- ordered Mg<sub>0.5</sub>Zn<sub>0.5</sub> (P6<sub>3</sub>/mmc), under biaxial strain of +2% in the (0001) plane, other dimensions fixed: PBEsol nearest-neighbor distance averaged over all atoms 2.781 Å, minimum first-shell coordination distance d<sub>min</sub> of Mg 2.728 Å, distance from Mg to its farthest first-shell neighbor 3.295 Å
- TaMoSSe<sub>3</sub> (P3m1): PBE+D3(BJ) formation enthalpy -0.83 eV atom⁻¹
- In<sub>3</sub>La (Pm-3m): PBE (remark: doubtful) average v<sub>F</sub> 5.592 10⁵ m/s
- CuAu-ordered GaAlAs2 (P-4m2), +2% biaxial strain in the (001) plane: PET-OMat-S (machine-learned potential) volume 24.2 Å³ per atom
- Gd2SeP (R-3m): PBEsol average v<sub>F</sub> 4.203 10⁵ m/s, highest spin magnetic moment among all atomic sites 6.766 μB
- CsCl-type HfCo: PBEsol (remark: not the ground state) volume 15.1 Å³ per atom; vs observed: volume = 15.84 Å³/atom (diffraction)
- ordered Ge<sub>0.75</sub>Si<sub>0.25</sub> (R3m): GFN1-xTB (tight binding) (remark: without LO-TO splitting) highest-frequency Γ mode without LO–TO splitting 322 1/cm
- Pb3Si3C4Ge2 (P3m1), at 20 GPa: PBE volume 15.1 Å³ per atom
- ordered Sn<sub>0.5</sub>Ge<sub>2.5</sub>N<sub>4</sub> (R-3m): r2SCAN (remark: doubtful) directional harmonic mean hole mass ⟨1/m<sub>h</sub>*⟩⁻¹ 0.810 mₑ
- KNaVF<sub>6</sub> (F-43m), ε<sub>biax</sub> = -2% in the (001) plane: PBEsol density of electronic states g(E) within roughly 0.2 eV on either side of the Fermi level 0.810 states/eV per atom, spin polarization P close to the Fermi level 100 %, highest spin magnetic moment among all atomic sites 0.943 μB, total energy per atom referenced to zero strain 4.165 meV/atom, direction-averaged in-plane stress σ<sub>ip</sub> (positive for tension) -2.057 GPa
- GaAlN2 (P3m1), +2.4% biaxial strain in the (0001) plane: LDA electron effective mass m* 0.24 mₑ
- Sn<sub>2</sub>PbSi (R3m): r²SCAN+D3(BJ) calculated energy band gap 0.00 eV